DFT (r2SCAN) gives L12 FePd3 in Pm-3m, No. 221 (at 7.5 GPa) a cell volume per atom of 13.9 Å^3/atom.
DFT (r2SCAN) predicts that K2HfPoO6 in Fm-3m, No. 225 has a cell volume per atom of 13.8 Å^3/atom.
TM predicts that rock-salt ZnS in Fm-3m has a cell volume per atom of 16.0 Å^3/atom. When ZnS (16-layer polytype, P63mc) is measured, the volume is 19.78 Å³/atom (diffraction).
DFT-PBEsol predicts that SnZn4Se2Te3 in R3m, No. 160 has a cell volume per atom of 25.1 Å^3/atom.
PET-OMat-S (machine-learned potential) gives V2CrN in P63/mmc, No. 194 a cell volume per atom of 11.2 Å^3/atom.
PBEsol+D3(BJ) gives AgCuIn2S4 in I-42m, No. 121 a cell volume per atom of 21.8 Å^3/atom.
DFT-PBEsol gives Sc5Co4Pd in P4/mmm, No. 123 a cell volume per atom of 15.0 Å^3/atom.
r2SCAN+D3(BJ) gives Sn2ZrS4Se2 in C2/m, No. 12 a cell volume per atom of 24.3 Å^3/atom.
DFT (r2SCAN) predicts that magnesium tetraboride in Pnma, No. 62 (+2.4% biaxial strain in the (100) plane) has a cell volume per atom of 9.1 Å^3/atom. Experiment gives unstrained MgB4 (Pnma) a volume of 9.04 Å³/atom (diffraction).
rMS-RPBEl predicts that Tl2VSCl5 in I4mm, No. 107 has a cell volume per atom of 29.9 Å^3/atom.
PET-OMat-S (machine-learned potential) predicts that FeMnPtPd2Ni3 in Pm (at 1.5 GPa) has a cell volume per atom of 13.1 Å^3/atom.
DFT-PBEsol predicts that BaSbH in P1, No. 1 has a cell volume per atom of 27.7 Å^3/atom.
DFT (r2SCAN) gives Ta2TiSi2C5 in P3m1, No. 156 (P3m1 order with 40% unlike pairs) a cell volume per atom of 12.4 Å^3/atom.
DFT (r2SCAN) gives Fe2In3 in P-3m1, No. 164 a cell volume per atom of 19.2 Å^3/atom.
CHGNet 0.3.0 (machine-learned potential) gives TiW2CrN4 in P3m1, No. 156 a cell volume per atom of 9.7 Å^3/atom.
DFT (r2SCAN) gives Ni2HfGe2 in I4/mmm, No. 139 a cell volume per atom of 14.4 Å^3/atom.
DFT (r2SCAN) predicts that Sc2FeRu3C2P2 in Cm, No. 8 (+1.6% biaxial strain in the (100) plane) has a cell volume per atom of 13.5 Å^3/atom.
DFT-PBEsol predicts that Ga4Al2N3AsP2 in R3 (+2.4% biaxial strain in the (0001) plane) has a cell volume per atom of 16.1 Å^3/atom.
PET-OMat-S (machine-learned potential) predicts that Pd2AsTe3 in P-3m1 has a cell volume per atom of 24.1 Å^3/atom.
DFT (LDA) gives NiCo6In in P4/mmm, No. 123 a cell volume per atom of 11.0 Å^3/atom.
DFT-PBEsol predicts that La2CoGa8 in P4/mmm, No. 123 (-1% uniaxial strain along [100]) has a cell volume per atom of 19.1 Å^3/atom.
PET-OMat-S (machine-learned potential) gives Ga7N6Sb in R3m a cell volume per atom of 14.7 Å^3/atom.
PET-MAD-S 1.6 (machine-learned potential) gives Sc4N2Te3 in Pnma, No. 62 a cell volume per atom of 22.7 Å^3/atom.
r2SCAN+SOC gives RhPt2Cu4Ni in I4/mmm, No. 139 (-1% biaxial strain in the (001) plane) a cell volume per atom of 12.7 Å^3/atom.